DFT results

Within HSE06, ZrMn₆Ge₆ (space group #191) (spins parallel) is found to have a density of states within about 0.4 eV of the Fermi level of 0.318 states/eV per atom and a largest spin moment on one atom of 3.952 μB. In experiments on ZrMn6Ge6 (P6/mmm), the ordered moment is 2.15 μB (for Mn, 2 K, neutron powder diffraction).

Within LAK, Nb₃Si₅C₈ (space group #156) (at 6 GPa) is found to have a density of states within about 0.4 eV of the Fermi level of 0.314 states/eV per atom.

Within rev-vdW-DF2, Hf₄Ag₃PdCu₄ (space group #65) is found to have a density of states within about 0.4 eV of the Fermi level of 0.446 states/eV per atom.

Ag₁₂InSn₂ (space group #87) was studied in GGA-PBEsol, where its density of states within about 0.4 eV of the Fermi level equals 0.264 states/eV per atom.

Within r²SCAN, Y₅Ti₃N₈ (space group #166) (+0.8% uniaxial strain along [1-100]) is found to have a density of states within about 0.4 eV of the Fermi level of 0.281 states/eV per atom, an energy relative to the unstrained cell of 0.856 meV/atom and a uniaxial stress, positive in tension of 2.707 GPa.

Within r²SCAN, m-Nb₁₂O₂₉ is found to have a density of states within about 0.4 eV of the Fermi level of 0.177 states/eV per atom.

Within MS1, Mg₂ScNi₉ (space group #166) is found to have a density of states within about 0.4 eV of the Fermi level of 0.830 states/eV per atom, a spin polarisation near the Fermi level of -30.72 % and a largest spin moment on one atom of 0.393 μB.

FeNi7B4 (space group Cmm2) was studied in HSE06, where its density of states within about 0.4 eV of the Fermi level equals 0.238 states/eV per atom, its spin polarisation near the Fermi level equals -11.48 % and its largest spin moment on one atom equals 3.031 μB.

Within r2SCAN+rVV10, L12 CrPd₃ (space group #221) (+1.6% biaxial strain in the (001) plane, other dimensions held) is found to have a density of states within about 0.4 eV of the Fermi level of 1.117 states/eV per atom, a largest spin moment on one atom of 3.595 μB, an energy relative to the unstrained cell of 8.442 meV/atom and a mean in-plane stress, positive in tension of 5.440 GPa.

Within r²SCAN, HfTiAsSb (space group #156) (P3m1 order with 12% unlike pairs) is found to have a density of states within about 0.4 eV of the Fermi level of 0.554 states/eV per atom and an energy relative to the P63mc order of -57.11 meV/atom.

Ta₁₁Cr (space group #65) (+2.4% biaxial strain in the (001) plane) was studied in SCAN+rVV10, where its density of states within about 0.4 eV of the Fermi level equals 1.251 states/eV per atom.

AlGaB4 (space group C2/m) was studied in HSE06, where its density of states within about 0.4 eV of the Fermi level equals 0.115 states/eV per atom.

MgTi₂O₄ (space group #63) (+3% biaxial strain in the (001) plane) was studied in r²SCAN, where its density of states within about 0.4 eV of the Fermi level equals 0.466 states/eV per atom, its energy relative to the unstrained cell equals 21.03 meV/atom and its mean in-plane stress, positive in tension equals 11.30 GPa.

Within HLE17, Mg4Sc6HfZr (space group I4/mmm) (+2% biaxial strain in the (001) plane, other dimensions held) is found to have a density of states within about 0.4 eV of the Fermi level of 1.308 states/eV per atom.

KMnC₃N₃ (space group #225) was studied in LDA, where its density of states within about 0.4 eV of the Fermi level equals 0.244 states/eV per atom, its spin polarisation near the Fermi level equals -81.67 % and its largest spin moment on one atom equals 1.349 μB.

Within r²SCAN, cobalt diphosphide (space group #205) is found to have a density of states within about 0.4 eV of the Fermi level of 0.739 states/eV per atom.

Pt₄Ni₃ (space group #146) (spins alternating (0001) planes) was studied in HSE06, where its density of states within about 0.4 eV of the Fermi level equals 0.483 states/eV per atom, its largest spin moment on one atom equals 1.411 μB and its energy relative to the ferromagnetic start equals 89.14 meV per Ni atom.

Within WC, MnAu₄ (space group #12) (remark: not the ground state) is found to have a density of states within about 0.4 eV of the Fermi level of 0.374 states/eV per atom and a largest spin moment on one atom of 4.011 μB. Measurements on MnAu4 (I4/m) find an ordered moment of 4.15 μB (for Mn).

Within GGA-PBEsol, Zn7CuO8 (space group P4/mmm) (+2% biaxial strain in the (110) plane, other dimensions held) is found to have a density of states within about 0.4 eV of the Fermi level of 0.138 states/eV per atom, a spin polarisation near the Fermi level of -12.56 %, a largest spin moment on one atom of 0.278 μB, an energy relative to the unstrained cell of 9.680 meV/atom and a mean in-plane stress, positive in tension of 7.684 GPa.

TaMoCN (space group #156) (P3m1 order with 12% unlike pairs) was studied in r2SCAN-L, where its density of states within about 0.4 eV of the Fermi level equals 0.322 states/eV per atom.

Within HISS, Au₁₅AgSn₄ (space group #123) (on the lattice of Pd15AgSn4) is found to have a density of states within about 0.4 eV of the Fermi level of 0.246 states/eV per atom.

Within MS2, Pd₃Se₄ (space group #227) (on the lattice of Mn3Se4) is found to have a density of states within about 0.4 eV of the Fermi level of 0.506 states/eV per atom.

Within mBEEF, TaSeS (space group #160) (R3m order with 25% unlike pairs) is found to have a density of states within about 0.4 eV of the Fermi level of 0.627 states/eV per atom.

Within GGA-PBEsol, TaNb₂Mo₈ (space group #12) (-1% biaxial strain in the (001) plane) is found to have a density of states within about 0.4 eV of the Fermi level of 0.519 states/eV per atom, an energy relative to the unstrained cell of 3.546 meV/atom and a mean in-plane stress, positive in tension of -3.676 GPa.